According to r2SCAN, a (101)-oriented surface of Mn5La5O16 (P1, No. 1) has a surface energy of 1.26 J/m². At the r2SCAN level, a (411)-oriented surface of Ga15PN16 (Im-3m, No. 229) shows a surface energy of 0.60 J/m². According to r2SCAN, Ga2ZrMg (P4/mmm, No. 123) has a modulus of rigidity of 65 GPa and a tensile modulus of 158 GPa. According to r2SCAN, a neutral missing potassium atom (V_K) in CuKSe (P6_3/mmc, No. 194) (K-rich growth conditions) has a ΔE_f of 1.75 eV. At the PBEsol level, a (213)-oriented surface of α-Pt2Si shows a surface energy of 1.65 J/m². At the r2SCAN+rVV10 level, MgZnSe2 (Pmn21) shows a mass density of 4.25 g/cm3, a decomposition energy (negative if stable) of 25 meV/atom and a cohesive energy E_c of 3.35 eV atom⁻¹. According to r2SCAN, InRh3Mg3 (R-3m, No. 166) has a magnetic moment per atom of 0.00 Bohr magnetons per atom. At the r2SCAN level, Hf4BN3 (C2/m, No. 12) shows a formation energy of -1.65 eV atom⁻¹. According to r2SCAN, a (110)-oriented surface of Ni3Fe3B2 (P2_1, No. 4) has a surface energy of 2.40 J/m². According to r2SCAN, Pd24La2Na2As16O (Amm2, No. 38) (spin-restricted) has a mass density of 8.89 g/cm3, a cohesive energy E_c of 4.03 eV atom⁻¹ and a Fermi-level density of states of 0.494 per eV per atom. According to r2SCAN, GaNiNd (Pnma, No. 62) has a modulus of rigidity of 32 GPa and a tensile modulus of 86 GPa. According to r2SCAN+rVV10, a (30-1)-oriented surface of ScBiS2 (C2/c, No. 15) has a surface energy of 0.57 J/m². According to r2SCAN, a (301)-oriented surface of CdAg2SiO4 (I-4, No. 82) has a surface energy of 0.70 J/m². According to r2SCAN+rVV10, Mo4Y4O11 (Pbam, No. 55) has a magnetic moment per atom of 0.00 Bohr magnetons per atom. According to r2SCAN, Y13Gd3O24 (P1, No. 1) (remark: the magnetic order is undecided) has a magnetic moment per atom of 0.17 Bohr magnetons per atom. According to r2SCAN+rVV10, Co2CrTi3 (Cmmm, No. 65) (spin-restricted) has a formation energy of -0.18 eV atom⁻¹. At the r2SCANh level, Ga28Al3AsO48 (P1) shows a formation energy of -2.17 eV atom⁻¹. At the HSEsol level, SnHgCu2Te2Se2 (C2, No. 5) shows a theoretical minimum direct band gap of 0.39 eV, a theoretical band gap with SOC of 0.26 eV and a mass density of 6.73 g/cm3. At the r2SCAN level, Ga3CuHf2 (Cm, No. 8) shows a formation energy of -0.49 eV atom⁻¹. According to r2SCAN+rVV10, GdB (R-3m, No. 166) has an E_exfol of 113.6 meV/Å² and an exfoliation energy excluding the vdW contribution of 94.35 meV/Å². According to r2SCAN, Al60ZnSi15 (I4, No. 79) (spin-restricted) has a mass density of 2.95 g/cm3, a cohesive energy E_c of 3.64 eV atom⁻¹ and a Fermi-level density of states of 0.368 per eV per atom. According to RPA on RPBE's orbitals, for r2SCAN+rVV10's lowest face, zinc-blende BePo (F-43m) has a RPA surface energy of 0.50 J/m². At the HSE06 level, Y8Sc18GaN27 (P3m1) shows a theoretical band-gap energy of 1.07 eV. At the r2SCAN level, IrSi (P2_13, No. 198) shows a magnetic moment per atom of 0.00 Bohr magnetons per atom. At the HSEsol level, orthorhombic TiCaO3 (Pnma, No. 62) shows a volume per atom of 10.8 A^3/atom. Experimentally, it has a volume of 11.18 Å³/atom (diffraction). At the r2SCAN level, a (101)-oriented surface of RhAcSr (Pnma, No. 62) shows a surface energy of 0.48 J/m². According to r2SCAN, a (221)-oriented surface of TlY3 (Pm-3m, No. 221) has a surface energy of 1.01 J/m². According to r2SCAN+rVV10, a (310)-oriented surface of AgTh2 (I4/mcm, No. 140) has a vacuum work function of 3.34 eV. According to r2SCANh, SnMg15Se8S8 (Fmm2, No. 42) has a theoretical band-gap energy of 2.28 eV. At the r2SCANh level, tetragonal Ru2Ge3 shows a volume per atom of 15.1 A^3/atom. In the lab, Ru2Ge3 (P-4c2) shows a volume of 14.76 Å³/atom (diffraction). At the PBEsol level, BiSn2In (I-42d, No. 122) shows a formation energy of 0.12 eV atom⁻¹. According to r2SCAN, a neutral missing oxygen atom (V_O) in YLuO3 (P6_3/mmc, No. 194) has a ΔM_tot per vacancy of 0.00 Bohr magnetons.